orthorhombic iodine (Cmce, #64), lattice parameters and atomic positions from r2SCAN+rVV10 / G0W0@PBE / calculated least direct gap: 2.01 eV; vs experiment: band gap = 1.3 eV
WCl4 (C2/m) / r²SCAN, corrected for spin-orbit coupling / calculated least direct gap: 0.57 eV
indium(I) bromide (Cmcm, #63) / r²SCAN0 / calculated least direct gap: 2.84 eV; vs experiment: smallest direct gap = 2.33 eV (2 K, polarised reflection)
hexagonal praseodymium(III) oxide, structure from r2SCAN relaxation / PBE0 (remark: 4f levels left out) / calculated least direct gap: 6.29 eV
chalcopyrite cadmium germanium phosphide, structure from r2SCAN relaxation / QSGW / calculated least direct gap: 1.83 eV; vs experiment: band gap = 1.7 eV (single crystal, absorption edge and electroreflectance)
NiPS3 (C2/m) / RPBE (remark: it relaxed far from the starting structure) / calculated least direct gap: 1.01 eV; vs experiment: band gap = 1.6 eV
GaGd₄SbS₉ (Aea2, #41), structure from r2SCAN relaxation / LC-ωPBE / calculated least direct gap: 7.96 eV; vs experiment: band gap = 2.41 eV (orthorhombic)
Ag₅CsTe₃ (P4₂/mnm, #136), lattice parameters and atomic positions from r2SCAN+rVV10 / CAM-B3LYP / calculated least direct gap: 2.82 eV
ErBiW2O9 (Pnma) / PBE (remark: 4f levels left out) / calculated least direct gap: 3.11 eV
MoNa₃O₄Cl (P4/nmm, #129) / PBE+U / calculated least direct gap: 4.36 eV
In₂La₂BaSe₇ (Pbam, #55), lattice parameters and atomic positions from r2SCAN+rVV10 / r²SCAN0 / calculated least direct gap: 2.44 eV
Cs2HgSn3Se8 (P212121) / B3LYP (remark: it relaxed far from the starting structure) / calculated least direct gap: 2.53 eV; vs experiment: band gap = 1.96 eV (orthorhombic)
CaC2-type barium carbide / LDA / calculated least direct gap: 2.03 eV
Pb₅S₂I₆ (C2/m, #12) / vdW-DF3-opt2 / calculated least direct gap: 1.70 eV; vs experiment: band gap = 1.73 eV (diffuse reflectance)
iron trigallide (P4₂/mnm, #136), structure from r2SCAN relaxation / HSE06 / calculated least direct gap: 1.54 eV
PdCs₂Se₈ (I4₁/acd, #142) / SCAN / calculated least direct gap: 1.44 eV